Simulation summary

GGA-PBE gives MgRuPBi [R3m] a volume of 22.1 Å³/atom.

MACE-MPA-0+D3(BJ) (machine-learned potential) predicts that CdHg4Se5 [I-4m2] has an energy of formation of -0.27 eV/atom.

GLLB-SC gives YScTa2O8 [P2] (+0.8% equibiaxial strain in (001)) (remark: doubtful) a mean electron mass of 2.19 m_e.

MACE-MPA-0 (machine-learned potential) predicts that MnNBr [P-6m2] (remark: not the ground state; doubtful: it includes the strain energy of another functional's geometry) has an energy of formation of 0.03 eV/atom.

GGA-PBEsol gives ordered GaAs0.4Sb0.6 [R3m] (-1% equibiaxial strain in (0001)) a lattice constant a of 4.161 Å, a lattice constant c of 51.62 Å, a density of 5.558 g/cm³, a mean distance to the nearest neighbour of 2.528 Å, a shortest distance from Sb to its first shell of neighbours of 2.588 Å and a longest distance from Sb to its first shell of neighbours of 2.654 Å.

GGA-PBE gives Na2Se [P63/mmc] a bulk modulus of 24 GPa.

SevenNet-l3i5 (machine-learned potential) gives InPb2NbO6 [P4/mmm] a volume of 14.4 Å³/atom.

GFN1-xTB (tight binding) predicts that hcp Pd [P63/mmc] has a volume of 15.9 Å³/atom. In the lab, Pd (Fm-3m) shows a volume of 14.71 Å³/atom (diffraction).

GGA-PBEsol gives ScIn2GaO6 [R3] (+1.2% equibiaxial strain in (0001)) a calculated smallest direct gap of 2.222 eV.

r²SCAN predicts that lanthanum hexaboride [Pm-3m] has a bulk modulus of 180 GPa. Experiment gives it a bulk modulus of 173 GPa (CaB6 type).

MS2 predicts that w-boron nitride (remark: doubtful: it includes the strain energy of another functional's geometry) has an energy relative to the P63/mmc structure of 32.92 meV/atom.

LDA gives a nanosheet of ZrPbS2Se2 a density of states within about 0.2 eV of the Fermi level of 0.224 states/eV per atom.

r²SCAN gives BaPbZr2O6 [P4mm] a mean electron mass of 0.54 m_e.

GW (G0W0@PBE) predicts that sphalerite-type cadmium selenide (-1.5% equibiaxial strain in (111)) has a calculated band gap of 1.25 eV. As measured, unstrained CdSe (sphalerite, F-43m) has a band gap of 1.7 eV (300 K, direct).

GGA-PBEsol gives cubic Laves phase SrPd2 a density of 8.472 g/cm³, a mean distance to the nearest neighbour of 2.909 Å, a lattice constant a of 7.781 Å and a mean distance from the Pd site to its 6 nearest neighbours of 2.751 Å. In experiments on it, the density is 8.474 g/cm³ (Cu2Mg type (C15)) and a = 7.826 Å (powder).

GGA-PBEsol gives gallium nitride a lattice constant a of 3.183 Å, a lattice constant c of 5.185 Å, a density of 6.113 g/cm³ and a mean distance to the nearest neighbour of 1.946 Å. Experiment gives it a = 3.189, c = 5.186 Å (wurtzite, single crystal, 5e+19 carriers per cm³, 298 K, platelets grown at high pressure, high free-electron concentration, X-ray diffraction) and a density of 6.1 g/cm³ (298 K).